With HSE06+D3(BJ), we obtain for orthorhombic CS2 (carbon disulphide) [Pna21] (at 1.5 GPa) an atomic volume of 22.5 Å3/atom.
Calculations on rhombohedral TiTaCo3Cu [R3m] with EAM (force field) yield an atomic volume of 13.1 Å3/atom.
In experiments on PbO2 (P42/mnm), the volume is 13.88 Å³/atom (diffraction). Calculations on orthorhombic PbO2 (lead(IV) oxide) [Pnma] with MACE-MPA-0 (machine-learned potential) yield an atomic volume of 13.9 Å3/atom.
Calculations on tetragonal VW4Ge3 [I4/mcm] with SevenNet-0 (machine-learned potential) yield an atomic volume of 15.1 Å3/atom.
Experimentally, CO2 (Pa-3) at ambient pressure has a volume of 14.82 Å³/atom (150 K, diffraction). Calculations on CO2 [R-3m] (at 1.5 GPa) with r2SCAN+D3(BJ) yield an atomic volume of 12.4 Å3/atom.
With r2SCAN, we obtain for orthorhombic Sc4CSeS [Imma] an atomic volume of 19.6 Å3/atom.
Calculations on orthorhombic Sb2InSn [Cmmm] with PBEsol yield an atomic volume of 27.8 Å3/atom.
With HSE06, we obtain for hexagonal InGaS3 [P61] (at 3 GPa) an atomic volume of 22.2 Å3/atom.
As measured, unstrained BN (P63/mmc) has a volume of 9.04 Å³/atom (diffraction). With r2SCAN+rVV10, we obtain for h-boron nitride [P63/mmc] (+0.5% uniaxial deformation along [1-100]) an atomic volume of 8.9 Å3/atom.
Calculations on ZrTeSe4 [C2/m] (+1.5% biaxial strain in the (100) plane) with PET-OMat-S+D3(BJ) (machine-learned potential) yield an atomic volume of 26.3 Å3/atom.
Calculations on In3Sc2N5 [C2/m] with r2SCAN yield an atomic volume of 12.2 Å3/atom.
With r2SCAN, we obtain for rhombohedral YCuAl4Ge2 [R-3m] an atomic volume of 18.7 Å3/atom.
With SevenNet-0 (machine-learned potential), we obtain for tetragonal BaMgIn3 [I-4m2] (+0.75% uniaxial deformation along [100]) an atomic volume of 30.7 Å3/atom.
In experiments on C4H5BrN2O (P-1) at ambient pressure, the volume is 11.53 Å³/atom (293 K, diffraction). With LDA, we obtain for triclinic C4H5BrN2O [P-1] (at 4 GPa) an atomic volume of 8.6 Å3/atom.
As measured, KLaO2 (R-3m) at ambient pressure has a volume of 18.49 Å³/atom (diffraction). With HSE06, we obtain for hexagonal KLaO2 [P63/mmc] (at 10 GPa) an atomic volume of 16.7 Å3/atom.
With rev-vdW-DF2, we obtain for Bi2TeSeS [C2/m] an atomic volume of 29.9 Å3/atom.
With PET-OMat-S (machine-learned potential), we obtain for rhombohedral Hf2MnCo3 [R-3m] ((0001) plane strained biaxially by -1%) an atomic volume of 13.6 Å3/atom.
Calculations on monoclinic NaNiTi2F11 [C2/m] with PBE+U yield an atomic volume of 13.0 Å3/atom.
With LDA, we obtain for monoclinic FeV2S4 [C2/m] an atomic volume of 13.4 Å3/atom.
With r2SCAN+D3(BJ)-ATM, we obtain for monoclinic Pd2AlSn [P21/c] (-1.6% uniaxial deformation along [001]) an atomic volume of 17.1 Å3/atom.
With PET-OMat-S (machine-learned potential), we obtain for tetragonal CrPt [P4/mmm] (-2% uniaxial deformation along [001]) an atomic volume of 13.4 Å3/atom.
With optPBE-vdW, we obtain for orthorhombic Mg3Be2Se2Te3 [Imm2] an atomic volume of 26.8 Å3/atom.
With HISS, we obtain for hexagonal V4ZnAlC2 [P-6m2] (+2% uniaxial deformation along [1-100]) an atomic volume of 11.6 Å3/atom.
Experimentally, SrNbO3 (Pnma) at ambient pressure has a volume of 13.07 Å³/atom (diffraction). With SevenNet-0 (machine-learned potential), we obtain for hexagonal SrNbO3 [P63mc] (at 15 GPa) an atomic volume of 13.1 Å3/atom.
Experimentally, Rb2PuCl6 (P63mc) has a volume of 31.11 Å³/atom (diffraction). Calculations on trigonal Rb2PuCl6 [P-3m1] with HISS yield an atomic volume of 31.3 Å3/atom.
With HSE06, we obtain for tetragonal Nb5WCo4 [P4/mmm] an atomic volume of 14.4 Å3/atom.
With r2SCAN, we obtain for orthorhombic Si2CN4 [Aea2] an atomic volume of 13.2 Å3/atom.
Experimentally, C3H5N5 (P21/c) at ambient pressure has a volume of 9.01 Å³/atom (298 K, diffraction). With PET-OMat-S+D3(BJ) (machine-learned potential), we obtain for monoclinic C3H5N5 [P21/c] (at 4 GPa) an atomic volume of 7.5 Å3/atom.
Calculations on YbPd2Pt [P4/mmm] (+1.6% biaxial strain in the (001) plane) with r2SCAN+D3(BJ)-ATM yield an atomic volume of 17.0 Å3/atom.
With r2SCAN+D4, we obtain for tetragonal Au5Zn3 [P4/mmm] ((001) plane strained biaxially by +0.5%) an atomic volume of 16.0 Å3/atom.
Calculations on monoclinic Ca5Mg [C2/m] with BEEF-vdW yield an atomic volume of 39.4 Å3/atom.
With PET-MAD-S 1.6 (machine-learned potential), we obtain for monoclinic Ag2HgSiSe2Te2 [Cm] (Cm configuration, 58% heteroatomic pairs) an atomic volume of 28.6 Å3/atom.